Cs₃RbSe₂ (space group P4̄m2) / HSE06 / unit-cell parameter a: 5.916 Å / c-axis length: 8.365 Å / density: 3.642 g cm⁻³ / average nearest-neighbor distance ⟨d_NN⟩: 3.613 Å
Ba2FeF6 (space group I4/mmm), spins ferromagnetic / r2SCAN / unit-cell parameter a: 4.215 Å / density: 5.386 g cm⁻³ / average nearest-neighbor distance ⟨d_NN⟩: 2.271 Å
In₂TeSe (space group P3m1) / HSE06+D3 / unit-cell parameter a: 4.178 Å / c-axis length: 35.05 Å / density: 5.467 g cm⁻³ / average nearest-neighbor distance ⟨d_NN⟩: 2.738 Å
Ga₂NSb (space group P3m1) / PBEsol / unit-cell parameter a: 3.545 Å / c-axis length: 6.830 Å / density: 6.148 g cm⁻³ / average nearest-neighbor distance ⟨d_NN⟩: 2.154 Å / d_min(N–first shell): 1.949 Å / distance from N to its farthest first-shell neighbor: 2.099 Å
NbSi₂C₃ (space group P3m1), at a pressure of 9 GPa / r2SCAN / unit-cell parameter a: 3.112 Å / c-axis length: 15.93 Å / density: 4.604 g cm⁻³ / average nearest-neighbor distance ⟨d_NN⟩: 1.914 Å / d_min(C–first shell): 1.861 Å / distance from C to its farthest first-shell neighbor: 2.049 Å
C20H13Br2P (space group P-1) / HSE06+D3 / unit-cell parameter a: 9.489 Å / lattice parameter b: 10.08 Å / c-axis length: 10.66 Å / density: 1.721 g cm⁻³ / average nearest-neighbor distance ⟨d_NN⟩: 1.205 Å; vs expt.: a = 9.481, b = 10.101, c = 10.694 Å (single crystal, 170 K, single-crystal X-ray diffraction, on the paper's own axes)
tetradymite-type Bi₂Se₂Te, +2.4% strain applied along the [0001] axis / HSE06+D3 / unit-cell parameter a: 4.205 Å / c-axis length: 30.85 Å / density: 7.420 g cm⁻³ / average nearest-neighbor distance ⟨d_NN⟩: 2.928 Å / d_min(Bi–first shell): 2.853 Å / distance from Bi to its farthest first-shell neighbor: 3.226 Å; vs expt.: unstrained Bi2Se2Te (skippenite, R-3m): density = 7.94 g/cm³ (calculated from X-ray cell); unstrained Bi2Se2Te (tetradymite type, R-3m): a = 4.218, c = 29.24 Å
NaLi2Rh3S6 (space group R-3), +0.8% uniaxial strain along [0001] / HSE06 / unit-cell parameter a: 6.150 Å / c-axis length: 18.12 Å / density: 4.514 g cm⁻³ / average nearest-neighbor distance ⟨d_NN⟩: 2.458 Å / d_min(S–first shell): 2.367 Å / distance from S to its farthest first-shell neighbor: 2.762 Å
C₇H₈N₄S (space group P2₁), at a pressure of 1 GPa / HSE06+D3 / unit-cell parameter a: 4.199 Å / lattice parameter b: 5.330 Å / c-axis length: 16.96 Å / density: 1.578 g cm⁻³ / average nearest-neighbor distance ⟨d_NN⟩: 1.187 Å / d_min(H–first shell): 1.024 Å
Ir₈Ni₃ (space group C2/m), at a pressure of 7.5 GPa / r2SCAN / unit-cell parameter a: 8.391 Å / lattice parameter b: 3.711 Å / c-axis length: 9.554 Å / density: 19.77 g cm⁻³ / average nearest-neighbor distance ⟨d_NN⟩: 2.622 Å / d_min(Ir–first shell): 2.611 Å
Na₃TaF₈ (space group C2/c), at a pressure of 8 GPa / r2SCAN / unit-cell parameter a: 11.01 Å / lattice parameter b: 5.103 Å / c-axis length: 10.52 Å / density: 5.159 g cm⁻³ / average nearest-neighbor distance ⟨d_NN⟩: 2.033 Å / d_min(Ta–first shell): 1.969 Å; vs expt.: Na3TaF8 (C2/c): a = 11.52, b = 5.38, c = 11.21 Å (X-ray diffraction, on the paper's own axes)
SnGe₃O₈ (space group C2/m) / r2SCAN / unit-cell parameter a: 8.955 Å / lattice parameter b: 5.940 Å / c-axis length: 4.515 Å / density: 6.426 g cm⁻³ / average nearest-neighbor distance ⟨d_NN⟩: 1.903 Å / conventional unit cell angle β: 90.81 °
BaRh₃Sn₂ (space group P6/mmm) / r2SCAN / unit-cell parameter a: 6.077 Å / c-axis length: 3.963 Å / density: 8.954 g cm⁻³ / average nearest-neighbor distance ⟨d_NN⟩: 2.790 Å / d_min(Ba–first shell): 3.508 Å / distance from Ba to its farthest first-shell neighbor: 3.963 Å
Ti₂HfTaC₂N₂ (space group C2/m) / r2SCAN / unit-cell parameter a: 10.30 Å / lattice parameter b: 3.115 Å / c-axis length: 10.80 Å / density: 9.874 g cm⁻³ / average nearest-neighbor distance ⟨d_NN⟩: 2.171 Å / conventional unit cell angle β: 100.1 °
ferroelectric LiTaO₃ (space group R3c), +1% strain applied along the [11̄00] axis / HSE06 / unit-cell parameter a: 5.177 Å / c-axis length: 13.75 Å / density: 7.405 g cm⁻³ / average nearest-neighbor distance ⟨d_NN⟩: 1.939 Å / d_min(Ta–first shell): 1.910 Å / distance from Ta to its farthest first-shell neighbor: 2.076 Å; vs expt.: unstrained LiTaO3 (R3c): a = 5.143, c = 13.756 Å (single crystal), density = 7.456 g/cm³ (single crystal, congruent composition)
NbNi3 (space group Pmmn), -2% uniaxial strain along [100] / r2SCAN / unit-cell parameter a: 4.131 Å / lattice parameter b: 5.086 Å / c-axis length: 4.546 Å / density: 9.354 g cm⁻³ / average nearest-neighbor distance ⟨d_NN⟩: 2.513 Å / d_min(Ni–first shell): 2.502 Å; vs expt.: NbNi3 (Pmmn): a = 4.26, b = 5.116, c = 4.565 Å (diffraction, on the paper's own axes)
Zr3Ir2Cu (space group Cmmm), -4.5% uniaxial strain along [001] / r2SCAN / unit-cell parameter a: 4.689 Å / lattice parameter b: 14.06 Å / c-axis length: 3.199 Å / density: 11.36 g cm⁻³ / average nearest-neighbor distance ⟨d_NN⟩: 2.824 Å / d_min(Cu–first shell): 2.809 Å
Mg₂Fe₂Ge₂N (space group C2/m) / r2SCAN / unit-cell parameter a: 10.40 Å / lattice parameter b: 3.731 Å / c-axis length: 6.479 Å / density: 5.362 g cm⁻³ / average nearest-neighbor distance ⟨d_NN⟩: 2.078 Å / conventional unit cell angle β: 128.1 °
rhombohedral perovskite LaGaO₃ / HSE06 / unit-cell parameter a: 5.532 Å / c-axis length: 13.32 Å / density: 7.239 g cm⁻³ / average nearest-neighbor distance ⟨d_NN⟩: 2.064 Å / d_min(Ga–first shell): 1.978 Å / distance from Ga to its farthest first-shell neighbor: 1.978 Å; vs expt.: a = 5.543, c = 13.433 Å (diffraction); LaGaO3 (perovskite, Pnma): density = 7.208 g/cm³ (from unit-cell volume)
MgCuZn₂O₄ (space group I4̄2m), at a pressure of 2 GPa / r2SCAN / unit-cell parameter a: 4.460 Å / c-axis length: 9.340 Å / density: 5.053 g cm⁻³ / average nearest-neighbor distance ⟨d_NN⟩: 1.959 Å / d_min(Cu–first shell): 1.971 Å / distance from Cu to its farthest first-shell neighbor: 1.971 Å
La₄PdPt₃Si₄ (space group C2), under biaxial strain of +1% in the (001) plane / r2SCAN / unit-cell parameter a: 6.106 Å / lattice parameter b: 14.77 Å / c-axis length: 5.979 Å / density: 8.372 g cm⁻³ / average nearest-neighbor distance ⟨d_NN⟩: 2.706 Å / d_min(La–first shell): 3.204 Å
ZrSSe (space group Pmn21) / r2SCAN+D3(BJ) / unit-cell parameter a: 3.734 Å / lattice parameter b: 6.453 Å / c-axis length: 12.23 Å / density: 4.560 g cm⁻³ / average nearest-neighbor distance ⟨d_NN⟩: 2.597 Å
V₃B₄ (space group Immm), at a pressure of 6 GPa / r2SCAN / unit-cell parameter a: 2.952 Å / lattice parameter b: 3.005 Å / c-axis length: 13.09 Å / density: 5.611 g cm⁻³ / average nearest-neighbor distance ⟨d_NN⟩: 1.940 Å / d_min(B–first shell): 1.715 Å; vs expt.: V3B4 (Immm): a = 2.982, b = 3.06, c = 13.225 Å (295 K, diffraction, on the paper's own axes); V3B4 (orthorhombic, Immm) at ambient pressure: density = 5.43 g/cm³ (theoretical (X-ray) density)
3R β-CuCNS, -0.8% strain applied along the [112̄0] axis / HSE06 / unit-cell parameter a: 3.894 Å / c-axis length: 16.43 Å / density: 2.825 g cm⁻³ / average nearest-neighbor distance ⟨d_NN⟩: 1.476 Å / d_min(S–first shell): 1.656 Å / distance from S to its farthest first-shell neighbor: 1.656 Å; vs expt.: unstrained CuCNS (3-layer polytype, R3m): a = 3.857, c = 16.449 Å (powder X-ray diffraction); unstrained CuCNS (phase not stated): density = 2.846 g/cm³